Calculated properties

[WC] α′-Ag3In (Pm-3m), -1% uniaxial strain along [111] (remark: doubtful: the k-mesh, or the interpolation on it, may be too coarse): average volume per atom = 18.0 A^3/atom; vs lab value: unstrained Ag3In (Pm-3m): volume 17.79 Å³/atom (diffraction)
[HSE] CaMgSe2 (R-3m): calculated band gap = 3.38 eV
[EV93] LiCsTe (Pnma) (remark: doubtful): directionally averaged hole effective mass (harmonic mean) = 3.251 m0
[GGA-PBEsol] ordered MgLaAgSi1.5Ge0.5 (C2): bulk modulus B0 = 82 GPa
[HSE] ZnY2F8 (C2/m): calculated Eg (direct) = 8.869 eV
[PET-OMat-S (machine-learned potential)] Mn3CrRu4 (Im-3m): lowest zone-center optical phonon frequency (negative if imaginary) = 72.91 cm⁻¹
[HSE] NbAgRb2O4 (I-42m): calculated band gap = 3.30 eV
[WC] HfZn6O8 (Fm-3m): calculated band gap = 1.15 eV
[HSE] PtYAs (P-6m2): calculated band gap = 0.00 eV
[GGA-PBEsol] AgLuMg2 (F-43m): formation energy = -0.14 eV per atom
[LDA] AlSeH (P1) (remark: doubtful: the cell isn't fully relaxed): average volume per atom = 19.9 A^3/atom
[GGA-PBEsol] Hg2SSe (P3m1): density = 7.854 g/cm³, average nearest-neighbor distance = 2.573 angstrom, lattice parameter a = 4.243 angstrom, c-axis length = 6.947 angstrom, minimum pair distance r_min around Hg sites = 2.545 angstrom